Computed values

Calculations on AlInSc2O6 (space group R3, no. 146) (R3-type order, 100% pairs of dissimilar atoms) with LDA yield a volume of 10.8 Å³ per atom.
Calculations on AlN (space group F-43m, no. 216) ((111) biaxial strain, ε = +2%) with PBE (remark: without LO-TO splitting) yield a top optical phonon of 622 cm⁻¹. In experiments on AlN (F-43m), the highest zone-centre phonon is 646 cm⁻¹ (film, infrared spectroscopic ellipsometry).
With PBEsol, we obtain for Ir2Ag3LiO6 (space group C2/m, no. 12) a net moment of 0.16 μB per atom.
With PBE+D3(BJ), we obtain for PtTiHfSe6 (space group P3m1, no. 156) ((0001) biaxial strain, ε = +3%) a lattice constant a of 3.770 Å, a lattice constant c of 16.58 Å, a density of 7.284 g/cm³, a mean distance to the nearest neighbour of 2.603 Å, a shortest distance from Pt to its first shell of neighbours of 2.523 Å and a longest distance from Pt to its first shell of neighbours of 2.525 Å.
Calculations on Al2AsSb (space group R3m, no. 160) with PBE yield a bulk modulus of 56 GPa.
Calculations on SiO2 (space group I4/mmm, no. 139) with GLLB-SC (remark: doubtful) yield a hole mass (harmonic mean over directions) of 1.899 m_e.
Calculations on NaO (space group P4_2/mmc, no. 131) with PBEsol yield a density of 2.022 g/cm³, a mean distance to the nearest neighbour of 2.101 Å, a lattice constant a of 4.047 Å, a lattice constant c of 3.910 Å and a mean distance from the Na site to its 4 nearest neighbours of 2.247 Å. In the lab, NaO (hexagonal, P-62m) shows a density of 2.6 g/cm³.
Calculations on SnHfS4 (space group P-3m1, no. 164) with PBE yield a computed band gap of 0.89 eV.
With LDA (VWN), we obtain for LuLaO3 (space group R-3c, no. 167) (pressurized to 16 GPa) a computed band gap of 3.68 eV. Experimentally, LuLaO3 (Pnma) has an optical gap of 5.6 eV (at an unstated temperature, on a single crystal).
Calculations on a 2D sheet of Sc2ZnS4 with PBE+D3(BJ) (remark: doubtful) yield a work function of 6.81 eV.
Calculations on NbVO4 (space group Pc, no. 7) with PBEsol yield a density of states within about 0.4 eV of the Fermi level of 0.404 states/eV per atom, a spin polarisation near the Fermi level of 68.89 % and a largest spin moment on one atom of 1.621 μB.
Calculations on TaScBa2O6 (space group P4/mmm, no. 123) with revTPSS yield a computed band gap of 1.13 eV. As measured, TaScBa2O6 (Fm-3m) has a band gap of 4.66 eV (powder, diffuse reflectance).
With LDA, we obtain for Bi2S2Te (space group I4_1md, no. 109) (remark: doubtful) a hole mass (harmonic mean over directions) of 0.692 m_e.
With r2SCAN, we obtain for TaNb2TiC4 (space group P2/m, no. 10) ((010) biaxial strain, ε = +0.8%) a density of states within about 0.2 eV of the Fermi level of 0.333 states/eV per atom, an energy relative to the unstrained cell of 2.782 meV/atom and a mean in-plane stress, positive in tension of 5.088 GPa.
Calculations on PdK2C2 (space group P-3m1, no. 164) with LDA yield an elastic constant C33 of 313.8 GPa, an elastic constant C44 of 6.28 GPa and a Poisson's ratio (Hill average) of 0.317.
Calculations on In4AsSb3 (space group P-4m2, no. 115) (pressurized to 3 GPa) with PBE+D3(BJ) yield a lowest optical phonon at the zone centre (negative if imaginary) of 22.16 cm⁻¹.
With PBE, we obtain for Sn2CaPbO6 (space group P4/mmm, no. 123) (remark: doubtful) a hole mass (harmonic mean over directions) of 1.826 m_e.
Calculations on V3YCa2O8 (space group P-1, no. 2) with r2SCAN yield a net moment of 0.43 μB per atom.
With PW91, we obtain for SnGeSeTe (space group R3m) (remark: doubtful) a hole mass (harmonic mean over directions) of 0.178 m_e.
Calculations on Si2GeSn (space group Cm, no. 8) ((001) biaxial strain, ε = -0.5%) with GFN1-xTB (tight binding) yield an energy relative to the unstrained cell of 0.605 meV/atom and a mean in-plane stress, positive in tension of -0.705 GPa.
Calculations on Ta2Si (space group I4/mcm, no. 140) ((100) biaxial strain, ε = +2%) with MACE-MPA-0 (machine-learned potential) yield a volume of 16.5 Å³ per atom.
Calculations on AlNbO4 (space group Imm2) (+3% biaxial strain in the (001) plane, other dimensions held) with LDA (remark: doubtful) yield a mean electron mass of 3.28 electron masses.
With PBEsol, we obtain for Sb5Sn (space group R32, no. 155) (in the unit cell of Au5Sn) a density of states within about 0.2 eV of the Fermi level of 0.466 states/eV per atom.
Calculations on W2PbCaO8 (space group I-4, no. 82) (pressurized to 15 GPa) with r2SCAN yield a computed smallest direct gap of 2.835 eV.
Calculations on Lu2O3 (space group P-3m1, no. 164) with revPBE yield a volume of 13.4 Å³ per atom. Experiment gives Lu2O3 (I213) a volume of 13.94 Å³/atom (diffraction).
With PBEsol, we obtain for Ag2Co3Ce (space group P6/mmm, no. 191) (remark: doubtful) a net moment of 0.50 μB per atom.
With MACE-MPA-0 (machine-learned potential), we obtain for Hf5TiN6 (space group C2/m) (remark: without LO-TO splitting) a top optical phonon of 491 cm⁻¹.
Calculations on Te2GeO6 (space group P2_1/c, no. 14) ([001] axis strained by +3%, remaining dimensions unchanged) with PBEsol yield a mean distance to the nearest neighbour of 1.902 Å, a shortest distance from Ge to its first shell of neighbours of 1.897 Å and a longest distance from Ge to its first shell of neighbours of 1.914 Å.
Calculations on Al2NiRh (space group P4/mmm, no. 123) (-3.6% biaxial (001) strain at constant perpendicular cell length) with PET-OMat-S (machine-learned potential) yield an energy relative to the unstrained cell of 42.43 meV/atom and a mean in-plane stress, positive in tension of -16.19 GPa.
With Stillinger-Weber (force field), we obtain for CdHgSSe (space group R3m) (-2% biaxial strain in the (0001) plane) a lowest optical phonon at the zone centre (negative if imaginary) of 64.92 cm⁻¹.
With LDA, we obtain for Ni8As6BiSb (space group Fmm2, no. 42) (uniaxially strained by +1.5% along [001]) a density of states within about 0.4 eV of the Fermi level of 0.629 states/eV per atom.
Calculations on MoWCr2N2 (space group P4mm) with PBE yield a computed band gap of 0.00 eV.